Within rev-vdW-DF2, SnZnTe2 in R3m is found to have a volume of 33.1 Å³/atom. Within PET-OMat-S (machine-learned potential), Pt3Si2 in Cmcm is found to have a volume of 15.2 Å³/atom. AlAs was studied in RPBE+D3, where its volume equals 23.2 Å³/atom. As measured, it has a volume of 22.67 Å³/atom (diffraction). Within PET-OMat-S (machine-learned potential), Ti in Fm-3m is found to have a volume of 17.2 Å³/atom. Experimentally, Ti (P63/mmc) has a volume of 17.64 Å³/atom (diffraction). BeZn2SSe2 in P3m1 was studied in DFT (r2SCAN), where its volume equals 19.9 Å³/atom. Within DFT (PBEsol), Ga3AlSb2As2 in Pm is found to have a volume of 25.6 Å³/atom. Within PET-OMat-S (machine-learned potential), LaCoAl4 in Pmma is found to have a volume of 18.3 Å³/atom. When LaCoAl4 (Pmma) is measured, the volume is 18.40 Å³/atom (diffraction). Within DFT (PBEsol), ZrTi2N3 in I4/mmm is found to have a volume of 10.3 Å³/atom. Within r²SCAN+rVV10, fcc Ac is found to have a volume of 44.9 Å³/atom. HfSi2N4 in I-42d was studied in DFT (PBE), where its volume equals 10.5 Å³/atom. Within rev-vdW-DF2, SiGeO4 in P-4m2 is found to have a volume of 11.2 Å³/atom. Within DFT (PBEsol), CsRb5Au2Ge8 in Pmm2 is found to have a volume of 32.6 Å³/atom. Within DFT (PBE), SnGe2STe2 in P3m1 is found to have a volume of 27.5 Å³/atom. Within DFT (PBEsol), In3Sn in Cmmm is found to have a volume of 26.3 Å³/atom. TaC in Immm was studied in DFT (PBEsol), where its volume equals 11.0 Å³/atom. Experiment gives TaC (Fm-3m) a volume of 11.04 Å³/atom (diffraction). Within DFT (PBE), YSc2AlN4 in Pmmm is found to have a volume of 11.7 Å³/atom. Within DFT (LDA), GaInSb2 in P3m1 is found to have a volume of 30.3 Å³/atom. Zn5CdS2Se4 in R3 was studied in Stillinger-Weber (force field), where its volume equals 22.6 Å³/atom. Within DFT (PBE), wurtzite MgTe in P63mc is found to have a volume of 34.5 Å³/atom. Measurements on MgTe (P63mc) find a volume of 33.00 Å³/atom (diffraction). Within DFT (LDA), ZrTiSe4 in P2/m is found to have a volume of 21.9 Å³/atom. In the lab, it shows a volume of 23.13 Å³/atom (diffraction). Within DFT (PBE), anti-CdI2-type Ag2F is found to have a volume of 15.8 Å³/atom. Experimentally, Ag2F (P-3m1) has a volume of 14.56 Å³/atom (diffraction). Within DFT (PBE), BaFe2P2O8 in P-1 is found to have a volume of 12.7 Å³/atom. GeSi3 in P3m1 was studied in MACE-MPA-0 (machine-learned potential), where its volume equals 21.2 Å³/atom. Within optB88-vdW, RbLaS2 in R-3m is found to have a volume of 30.6 Å³/atom. When RbLaS2 (R-3m) is measured, the volume is 30.54 Å³/atom (293 K, diffraction). Within PET-OMat-S (machine-learned potential), rock-salt InSb in Fm-3m is found to have a volume of 29.0 Å³/atom. When InSb (F-43m) is measured, the volume is 34.12 Å³/atom (diffraction). Hf3SiO8 in P-43m was studied in DFT (PBEsol), where its volume equals 10.2 Å³/atom. Within PET-OMat-S (machine-learned potential), rhombohedral LiNbO3 in R3c is found to have a volume of 11.1 Å³/atom. In the lab, it shows a volume of 10.62 Å³/atom (300 K, diffraction). Ti2CoAl3 in P4mm was studied in MACE-MPA-0 (machine-learned potential), where its volume equals 14.8 Å³/atom. Within CHGNet 0.3.0 (machine-learned potential), cubic BaTiO3 in Pm-3m is found to have a volume of 13.2 Å³/atom. In experiments on it, the volume is 13.61 Å³/atom (diffraction). GeTe in P4/nmm was studied in DFT (PBEsol), where its volume equals 25.7 Å³/atom. In the lab, GeTe (Fm-3m) shows a volume of 27.27 Å³/atom (diffraction). Al4Co3Ru in Im-3m was studied in DFT (r2SCAN), where its volume equals 11.8 Å³/atom. InAl3Ga2N6 in Pm was studied in PET-MAD-S 1.6 (machine-learned potential), where its volume equals 11.5 Å³/atom.